Calculated properties

| crystal | symmetry | system | theory | remark | result | observed |
|---|---|---|---|---|---|---|
| MoMnCo₂ | Fm3̄m, no. 225 | - | r²SCAN | - | net magnetic moment 1.69 μB per atom | - |
| HgZnSn₂P₄ | I4̄, no. 82 | (100) surface | r²SCAN | - | ionization potential 5.34 eV | - |
| SnTe | Pnma, no. 62 | (100) surface | r2SCAN+rVV10 | - | ionization potential 4.32 eV | - |
| SiS₂ | Pn3̄m, no. 224 | (110) surface | r²SCAN | - | ionization potential 6.56 eV | - |
| Li₂SrGeTe₄ | I4̄2m, no. 121 | - | r2SCAN+rVV10 | - | shear modulus 15 GPa; Young's modulus 38.5 GPa | - |
| BeAl₄B₂O₁₀ | P1̄, no. 2 | - | r²SCAN | - | volume 7.8 Å³ per atom | - |
| Au₄Ti₃O₈ | R3̄m, no. 166 | (101̄1) surface | r²SCAN | may be polar | surface energy 0.85 J/m² | - |
| GeSi₅N₈ | Cc, no. 9 | He in an interstitial position | r²SCAN | - | binding energy of one added He atom -0.36 eV; volume that one added He atom takes up 1.0 Å³; change of the cell's net moment with one He atom added 0.00 μB | - |
| Mn₂NiAl | F4̄3m, no. 216 | - | r²SCAN | - | formation energy -0.31 eV per atom | - |
| MnCo₁₀Al₉ | I4/m, no. 87 | (210) surface | PET-MAD, on structures that it relaxed and DFT didn't | on (210), with the saddle 0.08 eV below the gas | barrier to splitting gaseous N2 by a learned potential, which relaxed the structures 0.00 eV | - |
| CuInS2 | Cm | - | HSE | - | formation energy -0.60 eV per atom | CuInS2 (I-42d): formation enthalpy -222 kJ/mol (give or take 0.034, from 902 to 1,110 K, by Knudsen-cell mass spectrometry) |
| CrV₄MoO₉ | P3̄, no. 147 | - | HSE | - | net magnetic moment 0.00 μB per atom | - |
| RbAlTe₂ | I4/mcm, no. 140 | (110) surface, against: water | G0W0@r2SCAN, with the vacuum from r2SCAN | - | ionisation energy by G0W0 4.36 eV; electron affinity by G0W0 0.94 eV | - |
| Sc₅GeNb₁₈S₃₆ | P312, no. 149 | - | r2SCAN+rVV10 | - | net magnetic moment 0.00 μB per atom | - |
| Ni4VW3O16 | P2 | - | r²SCAN | - | volume 10.2 Å³ per atom | - |
| GaAl6Sb7 | I-4m2 | - | r2SCAN+rVV10 | - | volume 29.1 Å³ per atom | - |
| YBi3O6 | I-42m | - | r2SCAN+U | - | volume 16.9 Å³ per atom | - |
| La₂Ta₂O₇I₂ | P4₂/m, no. 84 | - | HSE | - | computed least direct gap 2.25 eV | - |
| YTa₄C₅ | I4/m, no. 87 | - | r²SCAN | - | net magnetic moment 0.00 μB per atom | - |
| MnSnO₄ | Cmmm, no. 65 | element: O | r2SCAN+U | - | energy of a vacancy of O in a face 0.67 eV | - |
| V9SiO25 | P-1 | - | r2SCAN+U | - | formation energy -2.26 eV per atom | - |
| PtHf₇V₈W₄O₄₈ | P1, no. 1 | - | r²SCAN | - | volume 17.1 Å³ per atom | - |
| Ca₂Fe₂O₅ | Cmc2₁, no. 36 | - | r2SCAN+U | - | computed least direct gap 2.22 eV | - |
| Ba₆Ge₃B₄N₄ | Pm, no. 6 | - | r2SCAN+rVV10 | - | volume 24.0 Å³ per atom | - |
| Tm5Ru2 | C2/c | (111) surface | r²SCAN | - | surface energy 1.15 J/m² | - |
| Bi₆CuHf₆S₁₉Cl₅ | P2₁/m, no. 11 | - | r2SCAN+rVV10 | - | density 5.97 g/cm³; energy above competing phases 51 meV/atom; cohesive energy 4.57 eV/atom | - |
| HgF₂ | P4₂/mnm, no. 136 | - | HSE | - | formation energy -1.49 eV per atom | HgF2 (cubic, Fm-3m): formation enthalpy -422.6 kJ/mol (298 K) |
| Li₂SrRuSi | P4/nmm, no. 129 | - | r²SCAN | - | energy above competing phases 29 meV/atom; states at Fermi level 0.54 per eV per atom | - |
| Bi2TeS2 | R-3m | - | HSE06+D3 | - | volume 29.9 Å³ per atom | - |
| inverse spinel Zn₂SnO₄ | P4₁22, no. 91 | - | r2SCAN+rVV10 | - | shear modulus 64 GPa; Young's modulus 172 GPa | - |
| AuZnAl | F4̄3m, no. 216 | - | r²SCAN | - | net magnetic moment 0.00 μB per atom | - |
| LaBO₃ | C2/c, no. 15 | - | HSEsol | - | formation energy -3.30 eV per atom | - |